At the DFT (PBEsol) level, GeTiO₄ (Cmmm, #65) shows a theoretical smallest direct gap of 1.214 eV.
At the r2SCAN+rVV10 level, Sn₂Ge₂SSe₃ (Pm, #6) (+2% biaxial strain parallel to (001)) shows a theoretical smallest direct gap of 1.271 eV.
According to HSE06 hybrid DFT, Al₃InSi₂O₁₀ (Pnn2, #34) has a theoretical smallest direct gap of 5.948 eV.
According to r2SCAN meta-GGA, LaTeO₃F (P-1, #2) (uniaxial strain ∥ [100]: +0.5%) has a theoretical smallest direct gap of 4.249 eV.
According to DFT-LDA, LiTaIrIn (F-43m, #216) has a theoretical smallest direct gap of 1.389 eV.
At the DFT-LDA level, RbTlGeCl₅Br (Imm2, #44) shows a theoretical smallest direct gap of 1.447 eV.
According to rVV10, HfSSe (P3m1, #156) (pressurized to 2 GPa) has a theoretical smallest direct gap of 0.944 eV.
Experiment gives unstrained BaSiN2 (Cmce) an optical gap of 4.1 eV (roughly, at an unstated temperature). According to HSE06 hybrid DFT, BaSiN2 (I-42d) (+1.6% biaxial strain in the (110) plane) has a theoretical smallest direct gap of 3.701 eV, an energy relative to the unstrained cell of 3.495 meV/atom and a mean in-plane stress, positive in tension of 2.409 GPa.
According to HSE06 hybrid DFT, GaAl2BAs4 (R3m) has a theoretical smallest direct gap of 1.034 eV.
According to HSE06 hybrid DFT, GaAl₂As₂Sb (Pm, #6) has a theoretical smallest direct gap of 1.411 eV.
According to HSE06+D3(BJ), CO2 (R-3c) (at 2 GPa) has a theoretical smallest direct gap of 8.750 eV.
At the r2SCAN meta-GGA level, Al₄PAs₂Sb (Pmm2, #25) shows a theoretical smallest direct gap of 1.111 eV.
At the HISS level, Na₂TaNbO₆ (Imm2, #44) shows a theoretical smallest direct gap of 4.402 eV.
At the TASK level, Sc₄Se₃SCl₄ (Fmm2, #42) (-2% biaxial strain parallel to (001)) shows a theoretical smallest direct gap of 2.296 eV.
According to r2SCAN+SOC, Na₂PdH₆ (Fm-3m, #225) has a theoretical smallest direct gap of 3.961 eV.
At the TPSSh level, SrCaPCl (P3m1, #156) shows a theoretical smallest direct gap of 2.773 eV.
At the HSE06 hybrid DFT level, Li2RhO2F (P-3m1) shows a theoretical smallest direct gap of 3.747 eV and a hole mass (harmonic mean over directions) of 4.265 m_e.
According to DD-RSH-CAM, Hf₂ZrS₂Se₄ (C2/m, #12) ((001) plane strained biaxially by -3%, remaining dimensions unchanged) has a theoretical smallest direct gap of 1.218 eV.
As measured, unstrained Sb2Se3 (orthorhombic, Pnma) has a smallest direct gap of 1.17 eV (298 K). According to HSE06+D3, antimonselite (antimony selenide) (uniaxial strain ∥ [001]: +1%) has a theoretical smallest direct gap of 1.526 eV, an energy relative to the unstrained cell of 0.270 meV/atom and a uniaxial stress, positive in tension of 0.304 GPa.
Experimentally, BaIn2O4 (monoclinic, P21/c) at ambient pressure has a band gap of 2.8 eV (powder, diffuse reflectance). According to r2SCAN meta-GGA, BaIn₂O₄ (Fd-3m, #227) (pressurized to 1.5 GPa) has a theoretical smallest direct gap of 2.428 eV.
At the HSE06+D3(BJ) level, P₂SSe₂ (C2/m, #12) (using the As₂SSe₂ cell parameters) shows a theoretical smallest direct gap of 0.873 eV.
At the evGW0@r2SCAN level, AgCaCoH₆ (F-43m, #216) shows a theoretical smallest direct gap of 3.426 eV.
At the DD-r2SCANH level, WSCl4 (P-1) shows a theoretical smallest direct gap of 3.709 eV.
According to HSE06 hybrid DFT, wurtzite-kesterite silver zinc tin sulfide (-0.75% biaxial strain parallel to (001)) has a theoretical smallest direct gap of 1.839 eV, an energy relative to the unstrained cell of 0.669 meV/atom and a mean in-plane stress, positive in tension of -0.608 GPa.